First-principles data

LDA predicts that penroseite (NiSe₂) has a formation enthalpy of -0.33 eV/atom. When it is measured, the formation enthalpy is -108.78 kJ/mol.
PET-OMAD, Reuss's bound at 300 K, on a structure that the potential relaxed and DFT didn't gives C14 TiCr2 (P63/mmc) a bulk modulus B of 182 GPa. Experiment gives it a bulk modulus of 159 GPa (C14).
BEEF-vdW gives hexagonal MgB₂ a formation enthalpy of -0.12 eV/atom. As measured, it has a formation enthalpy of -13.3 kcal/mol (298 K).
B3LYP gives Ti₂CS (P6₃/mmc) a lattice parameter along the a axis of 3.222 Å and a lattice constant c of 11.284 Å. Experiment gives it a = 3.205, c = 11.19 Å (300 K, powder XRD).
PBE0 gives marcasite CrSb₂ a formation enthalpy of -0.12 eV/atom.
rev-vdW-DF2 gives Heusler Pd₂ZrAl an average volume per atom of 16.6 Å3/atom.
r2SCAN predicts that BaFeSi₄O₁₀ (P4/ncc) has a lattice parameter along the a axis of 7.531 Å and a lattice constant c of 16.211 Å. As measured, it has a = 7.495, c = 16.05 Å (gillespite, X-ray diffraction).
PBE0 predicts that defect chalcopyrite CdIn2Te4 (I-4) has an average volume per atom of 36.3 Å3/atom. In the lab, it shows a volume of 34.10 Å³/atom (diffraction).